Simulation summary

Within MACE-MPA-0 (machine-learned potential), cubic potassium trifluoromanganate (remark: not the ground state) is found to have an aggregate compressional wave velocity VP of 5.543 km/s, a S-wave velocity of the polycrystalline material of 3.061 km/s and a θD from elastic constants of 406.0 K. Measurements on KMnF3 (Pm-3m) find a longitudinal speed of sound of 5.581 km/s (perovskite, single crystal, 298 K, Hill average of single-crystal constants, ultrasonic pulse), a transverse speed of sound of 3.08 km/s (perovskite structure, polycrystal) and a Debye temperature of 408.7 K (perovskite, single crystal, 298 K, from elastic constants, from Hill average velocities, ultrasonic pulse).
B2NP (space group Cm) was studied in GFN1-xTB (tight binding), where its aggregate compressional wave velocity VP equals 12.18 km/s, its S-wave velocity of the polycrystalline material equals 7.534 km/s and its θD from elastic constants equals 1195 K.
Within PET-OMat-S (machine-learned potential), MgGdFe4 (space group F-43m) (remark: not the ground state) is found to have an aggregate compressional wave velocity VP of 4.029 km/s, a S-wave velocity of the polycrystalline material of 2.523 km/s and a θD from elastic constants of 335.2 K.
L12 ZrAl3 (space group Pm-3m) was studied in MACE-MPA-0 (machine-learned potential), where its aggregate compressional wave velocity VP equals 6.726 km/s, its S-wave velocity of the polycrystalline material equals 3.845 km/s and its θD from elastic constants equals 493.3 K. As measured, ZrAl3 (I4/mmm) has a Debye temperature of 577 K (single crystal, 295 K, from elastic constants, ultrasonic velocities).
Within MACE-MPA-0 (machine-learned potential), TiNbCo4 (space group F-43m) is found to have an aggregate compressional wave velocity VP of 5.960 km/s, a S-wave velocity of the polycrystalline material of 2.854 km/s and a θD from elastic constants of 409.9 K.
fcc aluminium was studied in EAM (force field), where its aggregate compressional wave velocity VP equals 6.359 km/s, its S-wave velocity of the polycrystalline material equals 3.085 km/s and its θD from elastic constants equals 404.5 K. When Al (Fm-3m) is measured, the longitudinal speed of sound is 6374 m/s, or 6.374 km/s (293 K), the transverse speed of sound is 3000 m/s (approximate, rounded value) and the Debye temperature is 398 K (calorimetric, fitted to heat capacity curve).
Pb2AlTaO6 (space group Fm-3m) was studied in MACE-MPA-0 (machine-learned potential), where its aggregate compressional wave velocity VP equals 5.363 km/s, its S-wave velocity of the polycrystalline material equals 2.908 km/s and its θD from elastic constants equals 415.7 K.
Within EAM (force field), beta-cobalt monoaluminide (using the CoFe cell parameters) is found to have an aggregate compressional wave velocity VP of 7.586 km/s, a S-wave velocity of the polycrystalline material of 3.363 km/s and a θD from elastic constants of 502.5 K. Experiment gives unstrained CoAl (Pm-3m) a Debye temperature of 630 K (calorimetric, adiabatic low-temperature calorimetry).
Within PET-MAD-S 1.6 (machine-learned potential), Cs4SnS4 (space group P-43m) is found to have an aggregate compressional wave velocity VP of 2.679 km/s, a S-wave velocity of the polycrystalline material of 1.546 km/s and a θD from elastic constants of 151.5 K.
Within CHGNet 0.3.0 (machine-learned potential), B1 zinc monoxide is found to have an aggregate compressional wave velocity VP of 5.617 km/s, a S-wave velocity of the polycrystalline material of 2.494 km/s and a θD from elastic constants of 387.0 K. Experiment gives ZnO (P63mc) a longitudinal speed of sound of 6.37 km/s (303 K). Experiment gives ZnO (wurtzite, P63mc) a transverse speed of sound of 2.857 km/s (single crystal, 298 K, Hill average from single-crystal constants, ultrasonic pulse) and a Debye temperature of 416 K (calorimetric, low-temperature limit).
ZnSc2O4 (space group Fd-3m) was studied in MACE-MPA-0 (machine-learned potential), where its aggregate compressional wave velocity VP equals 7.691 km/s, its S-wave velocity of the polycrystalline material equals 4.060 km/s and its θD from elastic constants equals 586.2 K.
Within r²SCAN, cubic germanium(II) sulfide (space group Fm-3m) is found to have an aggregate compressional wave velocity VP of 5.627 km/s, a S-wave velocity of the polycrystalline material of 3.469 km/s and a θD from elastic constants of 423.4 K.
Within PET-OMat-S (machine-learned potential), ordered ZnSe0.25S0.75 (space group P-43m) is found to have an aggregate compressional wave velocity VP of 5.024 km/s, a S-wave velocity of the polycrystalline material of 2.741 km/s and a θD from elastic constants of 329.8 K.
TaMoW2 (space group F-43m) was studied in SevenNet-0 (machine-learned potential), where its aggregate compressional wave velocity VP equals 4.518 km/s, its S-wave velocity of the polycrystalline material equals 1.604 km/s and its θD from elastic constants equals 213.0 K.
Within SevenNet-0 (machine-learned potential), L12-ordered NiPd3 is found to have an aggregate compressional wave velocity VP of 4.964 km/s, a S-wave velocity of the polycrystalline material of 2.305 km/s and a θD from elastic constants of 317.7 K.
Within CHGNet 0.3.0 (machine-learned potential), AuIn2 (space group Fm-3m) is found to have an aggregate compressional wave velocity VP of 2.179 km/s, a S-wave velocity of the polycrystalline material of 0.566 km/s and a θD from elastic constants of 65.84 K. Measurements on it find a Debye temperature of 187 K (CaF2 type, calorimetric, extrapolated to 0 K).
Within PET-OMat-S (machine-learned potential), NbMo (space group Pm-3m) is found to have an aggregate compressional wave velocity VP of 5.558 km/s, a S-wave velocity of the polycrystalline material of 2.464 km/s and a θD from elastic constants of 322.5 K. As measured, Nb0.5Mo0.5 (alloy, bcc, Im-3m) has a Debye temperature of 380 K (calorimetric).
half-Heusler TaFeSb (space group F-43m) was studied in PET-OMat-S (machine-learned potential), where its aggregate compressional wave velocity VP equals 4.998 km/s, its S-wave velocity of the polycrystalline material equals 2.671 km/s and its θD from elastic constants equals 341.6 K.
Within PBE+D3, Al3PAs2 (space group Imm2) is found to have an aggregate compressional wave velocity VP of 6.405 km/s, a S-wave velocity of the polycrystalline material of 3.637 km/s and a θD from elastic constants of 426.7 K.
Within MACE-MPA-0 (machine-learned potential), Mo3Ni (space group Pm-3m) is found to have an aggregate compressional wave velocity VP of 5.788 km/s, a S-wave velocity of the polycrystalline material of 2.444 km/s and a θD from elastic constants of 337.9 K.
L12 NbZn3 was studied in MACE-MPA-0 (machine-learned potential), where its aggregate compressional wave velocity VP equals 6.047 km/s, its S-wave velocity of the polycrystalline material equals 3.359 km/s and its θD from elastic constants equals 448.2 K.
Within GGA-PBEsol, tungsten monophosphide (space group P63/mmc) is found to have an aggregate compressional wave velocity VP of 6.150 km/s, a S-wave velocity of the polycrystalline material of 3.588 km/s and a θD from elastic constants of 488.7 K. In the lab, WP (Pnma) shows a Debye temperature of 472 K (single crystal, calorimetric, low-temperature specific heat).
Within MACE-MPA-0 (machine-learned potential), VPt3 (space group Pm-3m) is found to have an aggregate compressional wave velocity VP of 4.850 km/s, a S-wave velocity of the polycrystalline material of 2.579 km/s and a θD from elastic constants of 347.0 K.
CrHfN2 (space group P4/mmm) was studied in GGA-PBE, where its aggregate compressional wave velocity VP equals 6.677 km/s, its S-wave velocity of the polycrystalline material equals 3.966 km/s and its θD from elastic constants equals 594.8 K.